| crystal | symmetry | functional | heat of formation [eV atom⁻¹] | observed |
|---|---|---|---|---|
| rock-salt HgSe | Fm-3m | r2SCAN | -0.12 | HgSe (sphalerite, F-43m): formation enthalpy = -58.6 kJ/mol, or -0.304 eV/atom |
| LiCaCuSiS4 | #82 | r2SCAN | -1.26 | - |
| La2S3 | Pnma | r²SCAN+rVV10 | -2.54 | formation enthalpy = -1287 kJ/mol (orthorhombic) |
| NiIrO4 | Cmmm | r2SCAN | -0.96 | - |
| RaNiO3 | Pnma | r²SCAN+U | -1.48 | - |
| HfTiO4 | P2/c | r2SCAN | -3.54 | HfTiO4 (orthorhombic alpha-PbO2 type, disordered, Pbcn): formation enthalpy = -2034 kJ/mol (powder, 298 K, oxide-melt solution calorimetry with tabulated oxide enthalpies) |
| AgCd2AsI2 | #119 | r2SCAN | -0.36 | - |
| Li3LaI6 | #12 | r²SCAN+rVV10 | -1.49 | - |
| W5B2C4 | #194 | r2SCAN | -0.23 | - |
| Sr4Sn3O10 | #139 | r2SCAN | -2.53 | - |
| TbCu2Al | Fm-3m | r2SCAN | -0.38 | - |
| LiBeSb | #216 | r²SCAN+rVV10 | -0.34 | - |
| K2HgTe | #225 | r²SCAN+rVV10 | -0.91 | - |
| InAlO3 | #160 | r2SCAN | -2.54 | - |
| Co5GaB2 | #140 | r2SCAN | -0.12 | - |
| Rh4Be3Al | #229 | r2SCAN | -0.76 | - |
| Na3TlF6 | #159 | r²SCAN+rVV10 | -2.62 | - |
| Ge7Se | #63 | HSE06 | -0.03 | - |
| AgAlSnSe4 | #82 | r²SCAN+rVV10 | -0.58 | - |
| LaHfSi4C2N5 | #36 | r2SCAN | -1.22 | - |
| Y6Al2O | Fm-3m | r2SCAN | -0.86 | - |
| monoclinic lutetium nickelate | - | r²SCAN+U | -2.48 | - |
| Fe4CoGa | #123 | r2SCAN | -0.08 | - |
| TaV3O6 | R3 | r²SCAN+U | -2.65 | - |